Computed values

GeSc₂Se₂Te₂ in R3m, +2% biaxial strain in the (0001) plane by rVV10 → lattice constant a 4.071 Å, lattice parameter c 40.81 Å, volumetric mass density 4.896 g/cm3, average nearest-neighbor distance 2.795 Å, d_min(Ge–first shell) 2.799 Å, longest center-to-vertex distance in the Ge coordination polyhedron 2.799 Å
AlCr₄CuTe₈ in F4̄3m, +2.4% uniaxial strain along [110], other dimensions held by PBE → average nearest-neighbor distance 2.686 Å, d_min(Cu–first shell) 2.655 Å, longest center-to-vertex distance in the Cu coordination polyhedron 2.655 Å
CGa₂S in R3m, +1% uniaxial strain along [0001] by PET-OMat-S (machine-learned potential) → volume 16.6 Å³/atom
K₄P₂Zn in R3̄m by PET-OMat-S (machine-learned potential) → volume 35.0 Å³/atom; vs observed: volume 34.53 Å³/atom (diffraction)
Ru2Co2NiSi10 in R3m by MACE-MPA-0 (machine-learned potential) → formation energy -0.38 eV atom⁻¹
Al₂Mo₃Nb₃ in Pmm2, -0.8% uniaxial strain along [100] by PBEsol → density of electronic states g(E) within roughly 0.2 eV on either side of the Fermi level 0.893 states/eV per atom, E(ε) − E(0) 1.081 meV atom⁻¹, σ_uniaxial (tensile > 0) -2.501 GPa
TiTaO4 in P-4m2 by PBE → volumetric mass density 7.698 g/cm3, average nearest-neighbor distance 1.982 Å, lattice constant a 3.493 Å, lattice parameter c 5.178 Å, mean distance d_avg of the 4 nearest atoms from the Ti site 1.996 Å
Mg2GeSe6S, sheet by PBE → me* 0.38 mₑ
Co₂GeSi₂ in I4/mmm by PBEsol → density of electronic states g(E) within roughly 0.2 eV on either side of the Fermi level 0.698 states/eV per atom
S₂Ti, nanosheet by PBEsol → mean 2D Young's modulus 80.72 N/m
As₂Ga₃Sb in P3m1 by PBEsol+D3(BJ) (remark: doubtful) → elastic tensor component C44 33.25 GPa, Poisson's ratio (Hill) 0.281, empirical-model Hv 5.036 GPa, vL (polycrystal) 4.483 km/s, shear sound speed (polycrystalline) 2.473 km/s, Debye temperature from elastic constants 282.9 K
Ga2TeSe, sheet, -0.5% biaxial strain in its plane by PBEsol → calculated minimum direct band gap 1.212 eV
YScInN3 in P-3m1, P-3m1 order with 33% unlike pairs by PBEsol → ΔE relative to the P3m1 configuration 0.590 meV atom⁻¹, directionally averaged hole effective mass (harmonic mean) 0.409 mₑ
Ag₃Sb in Pm3̄m, at 5 GPa by LDA → density of electronic states g(E) within roughly 0.2 eV on either side of the Fermi level 0.275 states/eV per atom
scheelite-type O₄SrW by PET-OMAD-S (machine-learned potential) → volume 14.4 Å³/atom
ordered Cd₀.₅Hg₀.₅S in P3m1, +2.4% biaxial strain in the (10-10) plane, other dimensions held by LDA (remark: without LO-TO splitting) → highest optical phonon frequency at Γ 288 cm⁻¹